Computed values

Q: What does PET-OMAD-S+D3(BJ) (machine-learned potential) give for a freestanding sheet of BrIMg in P3m1, no. 156 (thickness of 3 layers)?
A: The cleavage energy is 0.34 J/m^2.

Task: estimate the PBE result for the neutral point defect V_In (site 1 of 3) in ordered In0.5Al0.5N in P3m1, no. 156 (36 atoms per supercell) (remark: doubtful: the moment doesn't fit the electron count, so bands are partly filled on this k-mesh).
Answer: net magnetic moment of the simulation cell (spin only) 2.749 μB and highest spin moment of any atom 0.573 μB

Q: What does r2SCAN give for the calcium magnesium arsenide CaMg2As2 in P-3m1, no. 164?
A: The lattice constant a is 4.345 angstrom and the unit-cell edge length c is 7.122 angstrom.
Experiment gives it a = 4.34, c = 7.13 Å (Al2CaSi2 type, X-ray diffraction).

Q: What does rVV10 give for a (11-20)-oriented wurtzite MgSe surface (slab thickness = 10.5 Å)?
A: The VBM depth below vacuum is 6.33 eV.

Task: estimate the LDA result for the sodium yttrium fluoride NaYF4 in R-3m, no. 166.
Answer: lattice constant a 3.822 angstrom, unit-cell edge length c 18.23 angstrom, ρ_calc 4.060 g/cm3, average distance from each atom to its closest neighbor 2.210 angstrom and minimum interatomic distance 2.108 angstrom
When NaYF4 (β, fluorite structure, Fm-3m) is measured, the density is 3.87 g/cm³ (298 K).

Task: estimate the PBEsol result for the (100) surface plane of Au-In compound AuIn4 in C2/m, no. 12 (slab thickness = 9.1 Å).
Answer: work function 4.13 eV

Q: What does HSE06 give for a neutral Cd vacancy (next to 4 Se) in Zn2Cd2Se3Te in P3m1 (32-atom cell) (remark: doubtful: the moment doesn't fit the electron count, so bands are partly filled on this k-mesh)?
A: The calculated widest DOS gap near the Fermi level EF is 1.557 eV, the calculated electronic gap between occupied and empty levels is 0.000 eV, the net magnetic moment of the simulation cell (spin only) is 1 μB and the highest spin moment of any atom is 0.220 μB.

Q: What does PBEsol give for a (010)-oriented ordered Ta0.5Nb0.5P surface in Pc, no. 7 (slab thickness = 9.4 Å)?
A: The work function is 3.91 eV.

Task: estimate the PBEsol result for the neutral point defect V_Bi in Bi2O2S in I4/mmm, no. 139 (25 atoms per supercell).
Answer: mean outward NN displacement Δr around the defect 0.118 angstrom and largest atomic shift in the host crystal 0.144 angstrom

Task: estimate the r²SCAN+D4 result for a freestanding sheet of Bi3S2SbSe3Te in Cm, no. 8 (thickness 1 layer) (remark: doubtful).
Answer: VBM depth below vacuum 6.16 eV

Q: What does LDA give for the (010) surface plane of magnesium zinc sulfide MgZn2S3 in Cm, no. 8 (slab thickness = 5.7 Å)?
A: The electron affinity is 3.45 eV.

Task: estimate the HSEsol result for ε-InSe.
Answer: calculated Eg^dir 0.957 eV
In the lab, it shows a band gap of 1.31 eV (4 K, near-band-edge photoluminescence peak).

Q: What does PBE give for CHf2NTi2 in Cmmm, no. 65?
A: The electronic density of states near the Fermi level (within about 0.2 eV) is 0.536 states/eV per atom.

Task: estimate the rev-vdW-DF2 result for a (010)-oriented ordered AlP0.75As0.25 surface in Cm, no. 8 (slab thickness = 9.8 Å).
Answer: electron affinity 4.83 eV

Q: What does PBE give for a (110)-oriented L10-ordered GaMn surface (slab thickness = 7.7 Å) (remark: doubtful)?
A: The spin polarization near the Fermi level is -2.81 %.

Task: estimate the r²SCAN+rVV10 result for a neutral vanadium antisite on the niobium site in vanadium tantalum niobium carbide VTaNbC3 in P3m1, no. 156 (24-site supercell, all Δμ = 0 relative to the elemental phases) (remark: doubtful: it includes the strain energy of another functional's geometry).
Answer: defect formation enthalpy ΔHf 0.38 eV

Q: What does WC give for L10 FePt?
A: The calculated Eg is 0.00 eV.

Q: What does SevenNet-l3i5 (machine-learned potential) give for the point defect C_N in Ca2ClN in P-3m1, no. 164 (1 out of 9)?
A: The ΔE_sub is 3.39 eV.

Task: estimate the PET-OMAD-S (machine-learned potential) result for the neutral point defect V_C in CNZr3 in R3c, no. 161 (30-site supercell, all Δμ = 0 relative to the elemental phases).
Answer: defect formation enthalpy ΔHf 1.59 eV

Q: What does r²SCAN+rVV10 give for the point defect O_N (next to 1 Ga and 5 Sc) in scandium indium gallium nitride Sc3InGa2N6 in Cm, no. 8 (1 out of 12)?
A: The calculated widest DOS gap near the Fermi level EF is 1.789 eV and the calculated electronic gap between occupied and empty levels is 0.000 eV.

Task: estimate the PBE result for Ge3Si2Sn in Cm, no. 8 (at a (001) biaxial strain of +2.4%).
Answer: lattice constant a 7.082 angstrom, unit cell dimension b 12.58 angstrom and unit-cell edge length c 4.194 angstrom

Task: estimate the PBE result for InAlS3 in R3c.
Answer: E_form -0.76 eV atom⁻¹

Q: What does r2SCAN give for the tantalum niobium vanadium oxide Ta2NbVO10 in Pm, no. 6 (remark: doubtful: it includes the strain energy of another functional's geometry)?
A: The formation energy referenced to the Pmn21 phases of TaVO5 and TaNbO5 is 3.061 meV per atom.

Q: What does PBE give for the (100) surface plane of Fe-Co-Pd compound FeCoPd in I4mm, no. 107 (slab thickness = 4.3 Å)?
A: The surface energy γ is 1.83 J/m^2.

Task: estimate the rev-vdW-DF2 result for a neutral Zr-on-Mo antisite in ZrMoS4 in P-6m2 (24-atom cell, from the pure elements).
Answer: defect formation enthalpy ΔHf -1.33 eV

Task: estimate the LDA result for the point defect Cl_S in 2H-S2W in P6_3/mmc, no. 194 ((0001)-oriented, in-plane biaxial strain of +3%, 1 of 16 sites doped).
Answer: ΔE_sub 1.39 eV

Task: estimate the WC result for a freestanding sheet of ordered FeSe0.75S0.25 (remark: doubtful).
Answer: E_form -0.35 eV atom⁻¹

Task: estimate the TPSS result for the (0001) surface plane of cobalt aluminum oxide CoAlO3 in R-3, no. 148 (slab thickness = 4.3 Å).
Answer: VBM depth below vacuum 4.01 eV

Task: estimate the r2SCAN result for a (010)-oriented ordered In0.5Al0.5P surface in Pmc2_1, no. 26 (slab thickness = 13.8 Å).
Answer: surface energy γ 0.73 J/m^2

Task: estimate the PBEsol result for the point defect Zn_Al in molybdenum aluminum silicide MoAlSi in P3_212, no. 153 (1 out of 9).
Answer: ΔE_sub 1.01 eV

Q: What does r²SCAN+rVV10 give for the neutral point defect V_N (site 1 of 6) in indium gallium aluminum nitride In2Ga3AlN6 in P3m1, no. 156 (48-site supercell, all Δμ = 0 relative to the elemental phases) (remark: doubtful: it includes the strain energy of another functional's geometry)?
A: The defect formation enthalpy ΔHf is 3.05 eV.

Task: estimate the PBEsol result for the point defect Hg_In (7-fold site) in cadmium indium tin oxide Cd3In2SnO8 in P1, no. 1 (1 out of 4).
Answer: calculated electronic gap between occupied and empty levels 0.017 eV